First-principles data

formula & symmetry & system & functional & remark & result & experiment \\
\hline
ordered In0.6Ga0.4P & R3m, no. 160 & ε_biax = -4.5% in the (0001) plane, all other strains zero & DFT-PBEsol & - & ⟨d_NN⟩ 2.364 Å; shortest In nearest-neighbour distance 2.437 Å; distance from In to its farthest first-shell neighbor 2.487 Å & - \\
Al2BGaP4 & Pm, no. 6 & - & DFT-PBE & - & unit-cell edge length a 7.479 Å; lattice constant b 3.705 Å; lattice parameter c 10.61 Å; ρ 2.919 g/cc; ⟨d_NN⟩ 2.200 Å; lattice parameter β (conventional cell) 90.34 deg & - \\
WP & P-6m2 & -1% uniaxial strain along [11-20] & rVV10 & - & volume per atom 15 Å^3/atom & unstrained WP (Pnma): volume 14.39 Å³/atom (diffraction) \\
Ta2VP3 & P-6 & - & DFT-PBEsol & - & D(E) averaged from about 0.2 eV below to about 0.2 eV above E_F 0.486 states/eV per atom & - \\
NbW2MoS8 & Imm2 & -4.5% uniaxial strain along [001] & PBE+D3(BJ) & doubtful: the average over energy may be far from the value at the Fermi level itself, and can even change the other way & D(E) averaged from about 0.4 eV below to about 0.4 eV above E_F 0.256 states/eV per atom & - \\
ClIO8Pd & R3, no. 146 & with the lattice vectors of NiO8ICl & r2SCAN+rVV10 & - & ⟨d_NN⟩ 1.665 Å; mean bond length between the Pd site and its 6 nearest neighbours 2.169 Å & - \\
Ge2N4Si & Cc, no. 9 & -2.4% equibiaxial strain in (001) & DFT-PBEsol & - & volume per atom 10 Å^3/atom & - \\
AgMgY & P-62m, no. 189 & - & TPSS & - & D(E) averaged from about 0.2 eV below to about 0.2 eV above E_F 0.975 states/eV per atom & - \\
Ga3In3S2Se4 & - & 2D sheet & MACE-MPA-0 (machine-learned potential) & - & formation enthalpy -0.6 eV atom⁻¹ & - \\
C2MoTa & R-3m, no. 166 & +2.4% equibiaxial strain in (10-10) & DFT-r2SCAN & doubtful: it includes the strain energy of another functional's geometry & E(ε) − E(0) 12.97 meV atom⁻¹ & - \\
MgCrO4 & Cmcm & +2% uniaxial strain along [001] & DFT-PBEsol & - & unit-cell edge length a 5.450 Å; lattice constant b 8.310 Å; lattice parameter c 6.488 Å; ρ 3.171 g/cc; ⟨d_NN⟩ 1.712 Å; shortest Mg nearest-neighbour distance 2.061 Å & MgCrO4 (Cmcm): a = 5.497, b = 8.368, c = 6.147 Å (diffraction, on the paper's own axes) \\
Li2Se2V & Fmm2, no. 42 & +1% equibiaxial strain in (001) & PET-OMat-S (machine-learned potential) & - & volume per atom 21 Å^3/atom & - \\